Simulation summary

When CrFe2Ru (space group I4/mmm) is calculated with PBEsol+DMFT, the largest persistent d-electron local moment in the paramagnet is 0.654 μ_B, the maximum short-time (τ = 0) d-shell moment is 2.059 μ_B and the quasiparticle mass enhancement factor m*/m_b is 1.740.
We ran r²SCAN on rutile TaO2 (space group P42/mnm) and found that its V/N is 11.7 Å^3/atom. Experiment gives TaO2 (I41/a) a volume of 11.31 Å³/atom (diffraction).
When Ca2SeF2 (space group P-3m1) (lattice fixed to that of Ca2SF2) is calculated with HSE06, the bulk elastic modulus is 82 GPa.
We ran PBEsol on Bi4In2CaBa (space group Imma) (lattice fixed to that of BaCaMg2Bi4) and found that its calculated bandgap is 0.00 eV.
We ran LDA on MnTe5 (space group Cmmm) (remark: not the ground state; doubtful) and found that its magneto-crystalline anisotropy energy per atom (positive values indicate an easy axis) is 0.067 meV/atom.
When sodium octafluorotantalate (space group C2/c) is calculated with r²SCAN, the calculated minimum direct band gap is 5.602 eV.
When FeAgI4 (space group C2) is calculated with PET-OMat-S (machine-learned potential), the formation energy from the elements is -0.37 eV/atom.
We ran PBEsol on Al2InP2Sb (space group Cm) and found that its G_H is 34.88 GPa, its VRH Young's modulus is 89.32 GPa, its Poisson's ratio ν_H in the Hill approximation is 0.281, its empirically predicted hardness H_V is 5.266 GPa and its polycrystalline longitudinal sound velocity is 5.367 km s⁻¹.